Calculated properties

Task: estimate the DFT (r2SCAN) result for V11ReSi4 in P-42m.
Answer: shear modulus 102 GPa and Young's modulus 265 GPa

Q: What does DFT (r2SCAN) give for the (101) surface of Tl2Sb2O(PO4)2 in P21212?
A: The surface energy is 0.23 J/m².

Q: What does hybrid DFT (HSE06) give for monoclinic Y2O3 in #12?
A: The lattice thermal conductivity along a at 300 K by the Boltzmann equation in HSE06 is 4.28 W/(m K), the lattice thermal conductivity along b at 300 K by the Boltzmann equation in HSE06 is 5.29 W/(m K), the lattice thermal conductivity along c at 300 K by the Boltzmann equation in HSE06 is 3.96 W/(m K), the free path beyond which half of the heat is carried at 300 K by the Boltzmann equation in HSE06 is 31.8 nm, the mean lattice thermal conductivity with one isotope of each element at 300 K by the Boltzmann equation in HSE06 is 4.52 W/(m K) and the share of the heat-carrying phonons' scattering that is by four-phonon collisions at 300 K by the Boltzmann equation in HSE06 is 10.0 %.
In experiments on Y2O3 (Ia-3), the thermal conductivity is 14.8 W/(m K) (polycrystal, 99.99% dense, 295 K, laser flash) and the thermal conductivity is 14 W/(m K) (293 K).

Q: What does DFT (r2SCAN) give for Mo4O7F in #1 (wavelength: 555, thickness: 200)?
A: The yellowness b* is 25, the chroma C* is 27, the share of sunlight that a flat surface absorbs is 59 %, the transmittance of daylight through a film 200 nm thick is 0.00 %, the width of the hyperbolic range of photon energy is 0.00 eV and the contrast of the reflectance between polarisations at 555 nm is 7 points.

Q: What does HSE06+D3 give for PdSn2S6 in #162?
A: The formation energy is -0.42 eV per atom.

Task: estimate the DFT (r2SCAN) result for the (101) surface of Fe2Pd in Immm.
Answer: surface energy 2.00 J/m²

Q: What does Meep, on r2SCAN with the gap of HSE06 give for Pb6ZrO8 in #14 (gap: HSE06, wavelength: 248, period: 100, width: 30, height: 150)?
A: The wire-grid transmittance at 248 nm is 41 %.

Task: estimate the DFT (r2SCAN) result for SrBiFeTiO6 in #7.
Answer: shear modulus 50 GPa and Young's modulus 130 GPa

Q: What does DFT (r2SCAN) give for Tm3O4F in #12?
A: The formation energy is -4.00 eV per atom.

Task: estimate the DFT (r2SCAN) result for YTiRuO6 in #31.
Answer: calculated band gap 0.67 eV

Q: What does vdW-DF3-opt2 give for Nb4CN2S2 in #164?
A: The volume is 13.3 Å³ per atom.

Task: estimate the r2SCAN+rVV10 result for CsSrAsSe4 in #62.
Answer: formation energy -1.13 eV per atom

Task: estimate the DFT (r2SCAN) result for Rb2TlGaSn4 in Cc.
Answer: shear modulus 23 GPa and Young's modulus 55 GPa

Task: estimate the PBE0 result for SrHfO3 in #99.
Answer: volume 14.0 Å³ per atom

Q: What does DFT (r2SCAN) give for the (0001) surface of LaInSn3Se5 in R3m?
A: The surface energy is 0.14 J/m².

Q: What does DFT (r2SCAN) give for TaWB2 in #119?
A: The density is 14.90 g/cm³, the energy above competing phases is 18 meV/atom, the cohesive energy is 7.70 eV/atom and the states at Fermi level is 0.28 per eV per atom.

Q: What does optB86b-vdW give for YSbTe4 in #49?
A: The calculated band gap is 0.00 eV.

Task: estimate the Boltzmann equation in PET-MAD, on a structure that the potential relaxed and DFT didn't result for Cs2TlCuSnTe4 in #19 (temperature: 300).
Answer: mean width of the phonons, as a share of their frequency, at 300 K by the Boltzmann equation in a learned potential 8.49 %

Q: What does DFT (r2SCAN) give for Th2SnGeTe2 in #129?
A: The volume is 28.8 Å³ per atom.

Task: estimate the DFT (r2SCAN) result for Ti2Nb2In in #166.
Answer: density 7.19 g/cm³, energy above competing phases 92 meV/atom, cohesive energy 4.97 eV/atom and states at Fermi level 1.26 per eV per atom

Q: What does r2SCAN+rVV10 give for a (210) slab of VTcTe in #216?
A: The surface energy is 1.89 J/m².

Q: What does Boltzmann equation in PET-MAD, on a structure that the potential relaxed and DFT didn't give for Ba3V2S8 in #220 (temperature: 300)?
A: The mean lattice thermal conductivity at 300 K by the Boltzmann equation in a learned potential is 0.35 W/(m K), the lattice thermal conductivity in its best direction at 300 K by the Boltzmann equation in a learned potential is 0.35 W/(m K), the lattice thermal conductivity in its worst direction at 300 K by the Boltzmann equation in a learned potential is 0.35 W/(m K), the ratio of the best direction's lattice thermal conductivity to the worst's at 300 K by the Boltzmann equation in a learned potential is 1.00, the mean lattice thermal conductivity with one isotope of each element at 300 K by the Boltzmann equation in a learned potential is 0.36 W/(m K) and the mean width of the phonons, as a share of their frequency, at 300 K by the Boltzmann equation in a learned potential is 4.85 %.

Q: What does DFT (r2SCAN) give for BaLaO2 in #166?
A: The formation energy is -2.94 eV per atom.

Q: What does DFT (r2SCAN) give for TiIr in #65?
A: The density is 13.43 g/cm³, the cohesive energy is 6.86 eV/atom and the states at Fermi level is 0.645 per eV per atom.

Q: What does DFT-PBEsol give for Y3Al5Si in #189?
A: The density is 3.90 g/cm³, the energy above competing phases is 63 meV/atom and the states at Fermi level is 0.42 per eV per atom.

Task: estimate the isotropic Eliashberg theory in r2SCAN result for LiMg2B4 in #166 (spin-orbit: if heavy).
Answer: superconducting temperature by isotropic Eliashberg theory 10.6 K

Q: What does DFT (r2SCAN) give for LaOSe in P21/c?
A: The shear modulus is 32 GPa and the Young's modulus is 84 GPa.

Q: What does hybrid DFT (HSE06) give for Mg2VO3 in P-3m1?
A: The calculated least direct gap is 3.48 eV.

Task: estimate the HSE06+D3 result for GaSeCl in #31.
Answer: volume 25.1 Å³ per atom

Task: estimate the DFT (r2SCAN) result for MoCoB in #62.
Answer: bulk modulus 329 GPa

Q: What does DFT (r2SCAN) give for orthorhombic Ca2Si?
A: The volume is 27.5 Å³ per atom.

Q: What does G0W0@r2SCAN give for V2CTe in #194 (start: r²SCAN)?
A: The lifetime of electrons at 2 eV by G0W0 is 2.5 fs, the inelastic mean free path of electrons at 2 eV by G0W0 is 0.7 nm, the lifetime of holes at 2 eV by G0W0 is 4.0 fs, the inelastic mean free path of holes at 2 eV by G0W0 is 1.5 nm and the inelastic mean free path of electrons at 5 eV by G0W0 is 0.5 nm.